Computed values

Calculations on GdVAs30Te16Se32 [Cm] with r2SCAN+rVV10 (remark: the magnetic order is undecided) yield a maximum local magnetic moment of 7.01 μB, a saturation magnetisation μ_0M_s of 0.03 T and an E(lowest non-FM order) − E(FM) of 0.0 meV per magnetic atom.

With r2SCAN+rVV10, we obtain for CsCuZnHfS4 [Ama2] a K_0 of 23 GPa.

With DFT-r2SCAN, we obtain for Sc7C2O6 [Fm-3m] a K_0 of 168 GPa.

Calculations on Sc3Co7B2 [R-3m] with DFT-r2SCAN yield a maximum local magnetic moment of 1.79 μB, a saturation magnetisation μ_0M_s of 0.00 T, an absolute spin polarisation at the Fermi level of 0.00 % and an E(lowest non-FM order) − E(FM) of -25 meV per magnetic atom.

With DFT-r2SCAN, we obtain for the (101) surface of Os2SnSi3 [C2221] an E_vac − E_F of 4.72 eV.

Calculations on NiMnSi2O6 [P2_1/c] with r2SCAN+U yield an E_f of -2.54 eV per atom.

Calculations on Ta2Te3 [R-3m] with DFT-r2SCAN yield a cell volume per atom of 26.0 Å3/atom. Measurements on Ta2Te3 (C2/m) find a volume of 25.83 Å³/atom (diffraction).

Calculations on Ca4Y2WO8F4 [P-1] (start: r²SCAN) with GW (G0W0 from r2SCAN) yield a calculated VBM–CBM gap of 5.75 eV.

With r2SCAN+rVV10, with faces that a learned potential relaxed and DFT didn't, we obtain for AgZn2GaSe4 [I-42m] (face: (1 1 2)) a 5 nm particle formation energy from slabs optimized with a machine learning potential rather than DFT of -0.562 eV per atom.

With DFT-r2SCAN, we obtain for CaYNi4Si4(001) surface [P4/mmm] a r²SCAN ΔE_ads(H) of -0.42 eV, a r²SCAN ΔE_ads(N) of -1.33 eV and a r²SCAN adsorption energy difference ΔE_H* − ΔE_N* of 0.91 eV.

Calculations on Sc3Fe5Co(11-22) surface [P-3m1] with DFT-r2SCAN yield a surface energy of 2.21 J m-2.

With HSEsol, we obtain for Mg15AlTe8Se8 [Cm] a calculated E_g (with SOC) of 2.14 eV and an E_compound − E_competing phases of 64 meV per atom.

Calculations on Sr7HgO8 [Fm-3m] with DFT-r2SCAN yield a ρ_calc of 5.82 g cm⁻³, an E_compound − E_competing phases of 50 meV per atom and a cohesion energy of 4.88 eV per atom.

Calculations on Na2HfTeO6 [P2_1/c] with DFT-r2SCAN yield a K_0 of 135 GPa.

Calculations on a (130) slab of CA2 (CaAl4O7) [Cmcm] with DFT-r2SCAN yield a surface energy of 1.01 J m-2.

With r2SCAN+rVV10, we obtain for K2SeS4 [C2] a calculated VBM–CBM gap of 1.79 eV.

With DFT-r2SCAN, we obtain for NaCaMgZrCo3Si3 [P4/nmm] a K_0 of 45 GPa.

Calculations on Th2Ru2In [Cmmm] with DFT-PBEsol yield a shear elastic modulus of 39 GPa and an elastic modulus (E) of 103 GPa.

With DFT-r2SCAN, we obtain for La2AlIrO6(11-2) surface [P2_1/c] a surface energy of 1.54 J m-2.

Calculations on titania (TiO2) [Cmce] with DFT-r2SCAN yield a surface energy weighted by Wulff facet area fractions of 0.65 J m-2, a largest {hkl} Wulff area fraction of 49 %, a degree of flatness of the equilibrium particle shape of 1.81, a degree of elongation of the equilibrium particle shape of 1.29, an equilibrium morphology sphericity of 0.81 and an E_form (5 nm NP) of -3.226 eV per atom. When TiO2 (rutile, P42/mnm) is measured, the mean surface energy is 2.2 J/m² (calorimetry).

Calculations on Mg12Zn3MoTe16 [I-42m] with r2SCAN+rVV10 (remark: the magnetic order is undecided) yield a maximum local magnetic moment of 2.81 μB, a saturation magnetisation μ_0M_s of 0.05 T and an E(lowest non-FM order) − E(FM) of 0.0 meV per magnetic atom.

Calculations on LiCa2Mg12Ni4AlO20 [Cm] with r2SCAN+U+rVV10 yield a K_0 of 169 GPa.

Calculations on BaCaTe2 [R-3m] with r2SCAN+rVV10 yield a shear elastic modulus of 22 GPa and an elastic modulus (E) of 54 GPa.

Calculations on K3AuO2 [P4_12_12] with DFT-HSE06 yield a calculated smallest valence-to-conduction band separation at the same k-point of 3.54 eV and a calculated E_g (with SOC) of 3.45 eV.